When CuSbSF2 in Cmcm is calculated with rSCAN, the calculated E_gap is 2.10 eV. We ran DFT-PBEsol on Pb5S2SeTe2 in C2/m (remark: without LO-TO splitting) and found that its top zone-centre optical mode is 182 cm⁻¹. When the (100) surface of V7Ru in I4/mmm (6.3 Å film) is calculated with HSE12, the calculated E_gap is 0.00 eV. When the (101) surface of Rb2TeCl6 in I4/m (5.9 Å film) is calculated with DFT-PBEsol, the ionization potential is 6.18 eV. When antiferroelectric potassium cyanide is calculated with DFT-HSE06, the calculated E_gap is 6.98 eV. We ran SevenNet-0+D3(BJ) (machine-learned potential) on a free-standing 2D crystal of Li2TeCl6 in P-31m (3-layer-thick film) and found that its cleaving energy is 0.18 J m⁻². We ran DFT-PBEsol on Zr2Pt2GaBi in I-42d and found that its V/N is 20.9 Å^3/atom. When Au5Ag2Cu in I4/mmm is calculated with DFT-PBEsol, the ΔEf is -0.04 eV per atom. We ran SOGGA on Zn4STe3(100) surface in I-42m (14.7 Å thick layer) (remark: doubtful: it includes the strain energy of another functional's geometry) and found that its specific surface energy is 0.70 J m⁻². In experiments on Sr3Fe3Si2NbO14 (P321), the ordered moment is 3.87 μB (for Fe, 1.8 K, neutron powder diffraction). When Fe-langasite Sr3Fe3Si2NbO14 is calculated with r²SCAN+rVV10 (remark: not the ground state), the maximum spin magnetic moment on a single atom is 3.886 μ_B. When a slab cut parallel to the (001) plane of HfAg (thickness ≈ 13 Å, Ta substituted for the outermost Hf) is calculated with DFT-HSE06, the DOS within ~0.2 eV of EF is 0.502 states/eV per atom. When the point defect Sn_P (site 2 of 5) in Ga5AlP5Sb in Pmm2 (20% Sn doping) is calculated with DFT-HSE06, the calculated E_LUMO − E_HOMO is 0.000 eV. When SrCuInSe3 in Cmcm is calculated with DFT-PBEsol, the V/N is 22.8 Å^3/atom. When Pd7Cu2 in P-31m is calculated with DFT-PBEsol, the DOS within ~0.4 eV of EF is 1.276 states/eV per atom. When BeZn3S4(100) surface in I-42m (7.8 Å thick layer) is calculated with vdW-DF2, the calculated smallest direct gap is 1.033 eV. We ran DFT-PBEsol on Ag2NiAu in Cmmm and found that its V/N is 15.1 Å^3/atom. We ran DFT-HSE06 on a neutral O vacancy (site 3 of 4) in HFeO2 in P1 (32-atom cell) and found that its calculated width of the largest electronic gap close to EF is 3.396 eV, its calculated E_LUMO − E_HOMO is 3.396 eV, its total magnetization of the cell is 0.000 μ_B and its maximum spin magnetic moment on a single atom is 4.125 μ_B. When Si6CSn5 in C2 is calculated with DFT-PBEsol, the V/N is 23.1 Å^3/atom. We ran DFT (LDA) on Sc8C3Se3O in R-3m and found that its DOS within ~0.4 eV of EF is 0.419 states/eV per atom. When AgSn in P6_3/mmc is calculated with rMS-RPBEl, the calculated E_gap is 0.00 eV. We ran DFT-HSE06 on the point defect B_Ge (site 2 of 3) in Sn2Ge3 in C2/m (1 out of 18) and found that its energy of substitution is 1.76 eV. We ran DFT-r2SCAN on CoPtCu2(100) surface in I-4m2 (7.4 Å thick layer) and found that its mean distance to the closest neighbouring atom is 2.561 Å, its height difference between the highest and lowest nuclei in the film is 5.594 Å and its minimum interatomic distance is 2.549 Å. When H2MnOCl2(100) surface in Pnma (4.4 Å thick layer) is calculated with DFT-r2SCAN, the net magnetic moment μ is 0.83 μB per atom. When the neutral point defect V_Mo (site 3 of 5) in Mo12PtSi3 in Pmmm (pure-element reservoirs, 32-atom supercell) is calculated with DFT-PBEsol, the formation enthalpy is 2.89 eV.